Calculated properties

The (110) surface of LaCe (space group P4/nmm) was studied in PBE, where its specific surface energy equals 0.83 J m⁻².

Within r²SCAN+rVV10, CsSn2Br5 (space group I4/mcm) is found to have a theoretical E_g of 2.61 eV. In experiments on it, the band gap is 3.3 eV (powder, diffuse reflectance).

monoclinic LiOH·H2O (space group C2/m) was studied in HSE06, where its theoretical E_g equals 6.60 eV.

Within r²SCAN+U ΔSCF, scaled to measurement, orthorhombic Ca2PN3 (space group Cmce) is found to have an estimated energy of the first 4f–5d absorption band of Eu²⁺ of 1.80 eV.

Within vdW-DF3-opt2, As4XeKrO6 (space group F-43m) is found to have a ΔH_f of -1.04 eV atom⁻¹.

a crystal of ZnSe grown under hydrogen at 10^0 bar, anion share 0.31 and a temperature of 300 °C, with nitrogen doping of 10^19.4 per cm³ was studied in VASP (PBEsol) (remark: an upper limit), where its log₁₀ of the charge carried by compensating defects in e per cm³ equals 12.

cubic MgPtBi (space group F-43m) was studied in PBE, where its V/N equals 23.2 Å³ per atom.

Within PBE, a (110)-oriented cubic La2ScMg surface (space group Fm-3m) is found to have a work function Φ of 3.19 eV.

Within r2SCAN, Mg2Rh2PdSn4 (space group I-4m2) is found to have a ΔH_f of -0.48 eV atom⁻¹.

AlSb containing 10^18.7 Zn atoms/cm³, grown at 700 °C and anion richness 0.9 (0 = anion-poor, 1 = anion-rich) was studied in HSE (33% exact exchange) defect energies in mass action, where its log10 of the hole concentration in cm⁻³ equals 18.70 and its chemical potential excess over saturation equals -0.533 eV.

In-doped Si with a doping level of 10^15.3 cm⁻³ and a growth temperature of 1100 °C was studied in HSE (25% exact exchange in Si, 33% in Ge) defect energies with mass action, where its log10 of the hole concentration in cm⁻³ equals 15.28.

Mg2Cd2Se3Te on In2PAs at −0.6% strain, cation first, with As–Zn pairs was studied in PBEsol, where its magnitude of the barrier strain equals 2.88 %.

Ge with 45% Si, doped with 10^17.8 cm⁻³ Al, grown at 600 °C with 10^−1 bar of hydrogen, annealed at 300 °C was studied in HSE (25% exact exchange in Si, 33% in Ge) defect energies with mass action, where its log10 of the hole concentration in cm⁻³ equals 17.72 and its chemical potential excess over saturation equals -0.542 eV.

HfO2: polar orthorhombic HfO2 with 2 Si added, and 2 Hf and 1 O removed, in charge state +2, structure f61e4d was studied in r2SCAN, where its E − E_start equals -0.85 eV.

Within the learned potential PET-MAD (on structures that it relaxed and DFT didn't), orthorhombic KNaCa2H6 (space group Pmc21) (ion: Na, by: vacancy) is found to have an E_m for Na vacancy migration (ML potential) of 0.61 eV.

Within r2SCAN, orthorhombic LiMgPO4 (space group Cmcm) is found to have a ΔH_f of -2.76 eV atom⁻¹.

Within a calculation of the electrons' pair interaction (RPA screening on LDA's bands), tetragonal ZrNi2Si2 (space group I4/mmm) is found to have a Coulomb parameter μ of 0.31.

Within r2SCAN, hexagonal LaRh6Ge4 (space group P-6m2) is found to have a ΔH_f of -0.79 eV atom⁻¹.

Within VASP (PBEsol), mercury-doped GaAs with a dopant concentration of 10^16.87 cm⁻³, annealed at 500 °C after growth at 930 °C, an anion share of 0 and a hydrogen partial pressure of 10^−2 bar (remark: in holes, at the solubility limit) is found to have a log10 of the doping limit per cubic centimeter of 18.09.

Within r2SCAN, a (102)-oriented tetragonal TiPdPt2 surface (space group P4/nmm) is found to have a work function Φ of 4.45 eV.

tetragonal Na2Lu8Au9 (space group I4/mmm) was studied in r²SCAN+rVV10, where its ΔH_f equals -0.80 eV atom⁻¹.

Within r2SCAN, cubic La2ZnTiO6 (space group Fm-3m) is found to have a calculated density of 6.66 g/cm3, an E_compound − E_competing phases of 90 meV atom⁻¹ and a cohesive energy of 6.29 eV atom⁻¹.

Si: silicon with 1 B and 1 Si added, structure 382817 was studied in our DFT code (PBEsol), where its E − E_start equals -0.46 eV.

Within r²SCAN+rVV10, tetragonal La2O2Te (space group I4/mmm) is found to have a ΔH_f of -3.34 eV atom⁻¹.